Q: What does r²SCAN give for Fe$_{4}$Ni$_{4}$Rh$_{5}$ [I4/m, #87]?
A: The Fe atomic magnetic moment μ(Fe) is 3.27 μ_B and the Ni atomic magnetic moment μ(Ni) is 0.86 μ_B.

Q: What does r²SCAN give for Sr$_{5}$Zn [C2/m, #12]?
A: The Zn atomic magnetic moment μ(Zn) is -0.05 μ_B.

Q: What does r²SCAN give for NaPdNp2S4 [Cmcm]?
A: The Pd atomic magnetic moment μ(Pd) is -0.16 μ_B and the Np atomic magnetic moment μ(Np) is 3.37 μ_B.

Task: estimate the r²SCAN result for Fe$_{4}$Ir$_{2}$GaSi [P$\bar{4}$m2, #115].
Answer: Ir atomic magnetic moment μ(Ir) 0.33 μ_B, Ga atomic magnetic moment μ(Ga) -0.05 μ_B and Si atomic magnetic moment μ(Si) -0.05 μ_B

Task: estimate the r²SCAN result for Na$_{2}$CrNpSe$_{4}$ [P2/m, #10].
Answer: Cr atomic magnetic moment μ(Cr) 3.28 μ_B and Np atomic magnetic moment μ(Np) 3.53 μ_B

Q: What does r²SCAN give for ScFe2Ge2 [I4/mmm]?
A: The Fe atomic magnetic moment μ(Fe) is 2.72 μ_B and the Ge atomic magnetic moment μ(Ge) is -0.05 μ_B.

Q: What does r2SCAN+U give for NbVF$_{6}$ [P$\bar{1}$, #2]?
A: The Nb atomic magnetic moment μ(Nb) is 0.56 μ_B and the V atomic magnetic moment μ(V) is 2.20 μ_B.

Task: estimate the r2SCAN+U result for CaFe$_{3}$Ti$_{4}$O$_{12}$ [Im$\bar{3}$, #204].
Answer: Fe atomic magnetic moment μ(Fe) 3.42 μ_B, Ti atomic magnetic moment μ(Ti) 0.03 μ_B and O atomic magnetic moment μ(O) 0.04 μ_B
In the lab, it shows an ordered moment of 3.78 μB (for Fe, 1.5 K, neutron powder diffraction).

Task: estimate the r²SCAN result for Ba$_{2}$MgSbO$_{6}$ [Fm$\bar{3}$m, #225].
Answer: O atomic magnetic moment μ(O) 0.16 μ_B

Task: estimate the r2SCAN+U+rVV10 result for V(SO$_{4}$)$_{2}$ [C2/m, #12].
Answer: V atomic magnetic moment μ(V) 0.85 μ_B

Task: estimate the r2SCAN+rVV10 result for CuC$_{10}$N$_{3}$H$_{9}$Cl$_{2}$ [C2, #5].
Answer: Cu atomic magnetic moment μ(Cu) 0.60 μ_B and Cl atomic magnetic moment μ(Cl) 0.07 μ_B

Task: estimate the r²SCAN result for TlCu$_{2}$MnS$_{4}$ [I$\bar{4}$2m, #121].
Answer: Cu atomic magnetic moment μ(Cu) -0.15 μ_B, Mn atomic magnetic moment μ(Mn) 3.92 μ_B and S atomic magnetic moment μ(S) -0.04 μ_B

Q: What does r2SCAN+U give for Li2MoOF5 [Cm]?
A: The Mo atomic magnetic moment μ(Mo) is 0.46 μ_B and the O atomic magnetic moment μ(O) is -0.10 μ_B.

Task: estimate the r2SCAN+U result for K$_{2}$NaMnF$_{6}$ [I4/mmm, #139].
Answer: Mn atomic magnetic moment μ(Mn) 3.29 μ_B

Q: What does r²SCAN give for SrInIrO$_{6}$ [P$\bar{3}$1c, #163]?
A: The Ir atomic magnetic moment μ(Ir) is 0.76 μ_B and the O atomic magnetic moment μ(O) is 0.12 μ_B.

Q: What does r²SCAN give for Ti$_{3}$NbGa [P2$_{1}$/m, #11]?
A: The Nb atomic magnetic moment μ(Nb) is -0.41 μ_B.

Task: estimate the r²SCAN result for Ag$_{3}$Mn$_{3}$VSe$_{8}$ [R$\bar{3}$m, #166].
Answer: Ag atomic magnetic moment μ(Ag) -0.06 μ_B, Mn atomic magnetic moment μ(Mn) 3.94 μ_B and V atomic magnetic moment μ(V) 1.76 μ_B

Q: What does r²SCAN give for Zr$_{6}$GaSn [Pm$\bar{3}$, #200]?
A: The Zr atomic magnetic moment μ(Zr) is 0.11 μ_B.

Task: estimate the r²SCAN result for Hf4FeSi [P4/mcc].
Answer: Hf atomic magnetic moment μ(Hf) -0.15 μ_B and Fe atomic magnetic moment μ(Fe) 2.10 μ_B

Q: What does r²SCAN give for Rh$_{2}$AsO$_{6}$ [Pnnm, #58]?
A: The Rh atomic magnetic moment μ(Rh) is 0.23 μ_B.

Task: estimate the r²SCAN result for ScNi$_{8}$ [I4/mmm, #139].
Answer: Sc atomic magnetic moment μ(Sc) -0.14 μ_B

Task: estimate the r2SCAN+U result for TlCuFeF$_{6}$ [C2, #5].
Answer: Cu atomic magnetic moment μ(Cu) -0.77 μ_B and Fe atomic magnetic moment μ(Fe) 4.03 μ_B

Task: estimate the r2SCAN+rVV10 result for Tl3CrSe4 [I-43m].
Answer: Cr atomic magnetic moment μ(Cr) 1.57 μ_B and Se atomic magnetic moment μ(Se) -0.10 μ_B

Q: What does r2SCAN+rVV10 give for TiV$_{2}$Te$_{6}$ [C2/m, #12]?
A: The Ti atomic magnetic moment μ(Ti) is 0.19 μ_B and the V atomic magnetic moment μ(V) is 1.69 μ_B.

Q: What does r²SCAN give for Ag$_{2}$ZnSbS$_{4}$ [I$\bar{4}$, #82]?
A: The Sb atomic magnetic moment μ(Sb) is 0.08 μ_B and the S atomic magnetic moment μ(S) is 0.12 μ_B.

Task: estimate the r2SCAN+U+rVV10 result for KIn$_{2}$TiCl$_{6}$ [P$\bar{1}$, #2].
Answer: Ti atomic magnetic moment μ(Ti) 0.83 μ_B

Task: estimate the r²SCAN result for Ba2Sr3Au2 [C2/m].
Answer: Ba atomic magnetic moment μ(Ba) 0.04 μ_B

Q: What does r²SCAN give for LaCoZn3 [P21/m]?
A: The La atomic magnetic moment μ(La) is -0.05 μ_B and the Co atomic magnetic moment μ(Co) is 1.73 μ_B.

Q: What does r2SCAN+rVV10 give for Ag3NpI2Cl6 [C2/m]?
A: The Np atomic magnetic moment μ(Np) is 2.84 μ_B and the I atomic magnetic moment μ(I) is -0.11 μ_B.

Task: estimate the r2SCAN+rVV10 result for RbBe$_{2}$PuCl$_{8}$ [R$\bar{3}$, #148].
Answer: Pu atomic magnetic moment μ(Pu) 4.72 μ_B

Task: estimate the r2SCAN+U result for K$_{2}$CuPu$_{3}$O$_{12}$ [P$\bar{1}$, #2].
Answer: Cu atomic magnetic moment μ(Cu) 0.55 μ_B

Q: What does r²SCAN give for MgFeRh$_{4}$Al$_{2}$ [P4/mmm, #123]?
A: The Fe atomic magnetic moment μ(Fe) is 3.41 μ_B and the Rh atomic magnetic moment μ(Rh) is 0.34 μ_B.